Calculated properties

SevenNet-l3i5 (machine-learned potential) predicts that WGeSi (Cmmm) ((001) in-plane biaxial strain of +2.4%) has a strain energy E_s of 20.65 meV atom⁻¹ and an average in-plane stress (σ_xx + σ_yy)/2 (tensile > 0) of 8.851 GPa.
r²SCAN predicts that CaZnO2 (P3m1) (-4.5% biaxial (11-20) strain at constant perpendicular cell length) has an average ε_∞ of 3.807 and a static refractive index n(0) averaged over directions of 1.951.
r²SCAN gives SnGe3 (R3m) (+4.5% shear strain between [0001] and [1-100]) a DOS within ~0.2 eV of E_F of 0.040 states/eV per atom, a strain energy E_s of 6.061 meV atom⁻¹ and a shearing stress (τ) of 1.638 GPa.
HSE06 predicts that a freestanding sheet of ordered GeS0.5Se0.5 (remark: doubtful: the step to a band edge, which was taken from another method's bands, may not hold here) has a valence band maximum below the vacuum level of 4.47 eV.
LDA predicts that ordered In0.25Ga0.375Al0.375N (Pm) (+1% biaxial (100) strain at constant perpendicular cell length) has an electron effective mass m* of 0.18 mₑ.
LDA gives La3ScO6 (Cm) a formation enthalpy of -3.77 eV per atom.
PBE+D3(BJ) predicts that ordered Ti0.5Hf0.5S2 (P3m1) (remark: doubtful: the gap is so narrow that the bands may be inverted) has a reciprocal of the direction-averaged inverse hole effective mass of 0.605 mₑ.
LDA predicts that zincblende magnesium telluride has a reciprocal of the direction-averaged inverse hole effective mass of 0.394 mₑ.
PBEsol gives TlBiCl4 (Cmmm) a reciprocal of the direction-averaged inverse hole effective mass of 0.623 mₑ.
As measured, unstrained MnSb2S4 (Pnma) has a volume of 22.45 Å³/atom (diffraction). r2SCAN+rVV10 predicts that monoclinic MnSb2S4 (C2/m) (+1.5% biaxial strain in the (001) plane) has a volume per atom of 23.7 A^3/atom.
optB88-vdW gives a freestanding sheet of CaH4ZnO4 an E_vac − E_CBM of 1.38 eV.
Experimentally, CoNi3 (Fm-3m) has an ordered moment of 1.9 μB (for Co, neutron diffraction). r²SCAN gives CoNi3 (P6_3/mmc) a DOS within ~0.2 eV of E_F of 1.268 states/eV per atom, a spin polarization near E_F of -80.07 % and a largest local magnetic moment (spin contribution) of 2.030 μ_B.
PET-MAD-S 1.6+D3(BJ) (machine-learned potential) predicts that 24R-carborundum (-1.5% biaxial (0001) strain at constant perpendicular cell length) has a strain energy E_s of 8.476 meV atom⁻¹ and an average in-plane stress (σ_xx + σ_yy)/2 (tensile > 0) of -9.144 GPa.
PBEsol predicts that FePt2Ni (Pmmm) (+1.2% uniaxial strain along [001]) has a volume per atom of 13.2 A^3/atom.
LDA predicts that hcp metallic silver (P6_3/mmc) (uniaxially strained by +0.5% along [0001]) has a lowest zone-center optical phonon frequency (negative if imaginary) of 73.18 cm^-1.
PBEsol gives Nb6CN2 (P-3m1) ((0001) in-plane biaxial strain of -1%) a strain energy E_s of 4.138 meV atom⁻¹ and an average in-plane stress (σ_xx + σ_yy)/2 (tensile > 0) of -4.636 GPa.